DFT results

intermetallic ScIrGa2 (space group Cmcm, #63); HSE06; atomic volume: 16.8 Å^3/atom
TaHfSe2Te2 (space group P2/m, #10); r2SCAN+D3(BJ); mean distance between the tantalum site and the 6 closest atoms: 2.740 Å
intermetallic TiRhPt (space group Imm2, #44); PBEsol; formation energy per atom: -0.70 eV atom⁻¹
AlTlPAs (space group R3m, #160); LDA (remark: doubtful: the gap is so narrow that the bands may be inverted); electron effective mass m*: 0.03 m_e
barium hafnium tin oxide (Ba4Hf3SnO12) (space group P4/mmm, #123); PBEsol; atomic volume: 14.3 Å^3/atom
AlRuGa (space group Pmmm); HSE06; wavenumber of the lowest-lying optical phonon at the Brillouin zone centre (negative if imaginary): 150.3 cm⁻¹
MgHfCoGa (space group F-43m), on the lattice of MgHfRhGa; r2SCAN; wavenumber of the lowest-lying optical phonon at the Brillouin zone centre (negative if imaginary): 137.3 cm⁻¹
indium gallium phosphide (In2Ga5P7) (space group R3m, #160); PBEsol; computed lowest direct band-gap energy E_dir: 0.933 eV
sodium nickel titanium sulfide (NaNiTiS4) (space group Cm, #8), under 2.5 GPa pressure; HSE06; D(E) averaged from about 0.2 eV below to about 0.2 eV above EF: 0.365 states/eV per atom
BaRbBO3 (space group C2/m, #12); r2SCAN+D3(BJ); electron effective mass m*: 0.60 m_e
intermetallic HfV2Al3In (space group Fmm2, #42); HSE06; compression modulus: 135 GPa
SnGe2S5Te (space group P1, #1); SOGGA (remark: doubtful: the gap is so narrow that the bands may be inverted); electron effective mass m*: 0.37 m_e
SnMgPAs (space group I2_12_12_1, #24); PBEsol; atomic volume: 26.1 Å^3/atom
cesium gold chloride (Cs3AuCl2) (space group I4/mmm, #139); PET-MAD-S 1.6+D3(BJ) (machine-learned potential); atomic volume: 42.7 Å^3/atom
GaS (space group R-3m); rev-vdW-DF2; atomic volume: 21.8 Å^3/atom; vs experiment: GaS (P63/mmc): volume 21.57 Å³/atom (diffraction)
lanthanum aluminum indium oxide (LaAlIn2O6) (space group R-3, #148); optPBE-vdW; formation energy per atom: -2.52 eV atom⁻¹
hexagonal CoMnGe, uniaxially strained by -1.5% along [11-20]; PBEsol; wavenumber of the lowest-lying optical phonon at the Brillouin zone centre (negative if imaginary): 97.68 cm⁻¹
Fe2InB2 (space group Cmmm); HSE06; atomic volume: 10.7 Å^3/atom
AlIn3P3As (space group Amm2, #38); HSE06; density: 4.489 g cm⁻³; average nearest-neighbor distance: 2.472 Å; unit cell dimension a: 4.137 Å; cell parameter along the b axis: 8.251 Å; lattice constant c: 11.69 Å; mean distance between the indium site and the 4 closest atoms: 2.560 Å
tin lead germanide (Sn8PbGe) (space group P4/m, #83); LDA (remark: doubtful); D(E) averaged from about 0.4 eV below to about 0.4 eV above EF: 0.446 states/eV per atom
Cd2Si2Bi3Sb (space group C2); SevenNet-l3i5 (machine-learned potential); wavenumber of the lowest-lying optical phonon at the Brillouin zone centre (negative if imaginary): 16.15 cm⁻¹
rubidium gallium bromide (Rb4GaBr5) (space group I4, #79); r2SCAN; formation energy per atom: -1.78 eV atom⁻¹
In6As2Se3S (space group C2); PBEsol; atomic volume: 23.2 Å^3/atom
magnesium calcium selenide (MgCaSe2) (space group R3m, #160); PBEsol; GH: 5.69 GPa; Hill-averaged Young's modulus: 16.27 GPa; C11: 51.19 GPa; C12: 30.97 GPa; C13: 30.36 GPa
gallium indium sulfide (GaInS2) (space group R3m, #160); PBEsol; density: 5.175 g cm⁻³; average nearest-neighbor distance: 2.611 Å; unit cell dimension a: 3.573 Å; lattice constant c: 21.65 Å; mean distance between the gallium site and the 6 closest atoms: 2.469 Å
titanium indium germanide (Ti6InGe) (space group P-6m2, #187); WC; D(E) averaged from about 0.2 eV below to about 0.2 eV above EF: 0.859 states/eV per atom
BaCaAg2Te2F2 (space group P4mm); r2SCAN; formation energy per atom: -2.11 eV atom⁻¹
intermetallic Y2Au3Zn (space group R-3m, #166); HSE06; computed band gap: 0.00 eV
rhodium palladium nickel germanide (RhPdNi2Ge2) (space group P4mm, #99); r2SCAN; D(E) averaged from about 0.2 eV below to about 0.2 eV above EF: 0.377 states/eV per atom; orientationally averaged unscreened plasma frequency: 3.718 eV; Drude ħω_p (ab-plane component): 3.876 eV; intraband plasma energy for polarisation parallel to the c axis: 3.380 eV; bulk resistivity × MFP, directional mean: 16.14 10⁻¹⁶ Ω m²; basal-plane ρλ: 15.05 10⁻¹⁶ Ω m²
magnesium cadmium mercury telluride (Mg2CdHgTe4) (space group P3m1, #156); PBEsol; computed band gap: 0.57 eV
LaBaS2F (space group P4/nmm, #129); PET-OMat-S (machine-learned potential) (remark: without LO-TO splitting); highest-frequency Γ mode without LO–TO splitting: 353 cm⁻¹
Ti3VC2Si2 (space group Pmm2, #25); HSE06; D(E) averaged from about 0.2 eV below to about 0.2 eV above EF: 0.348 states/eV per atom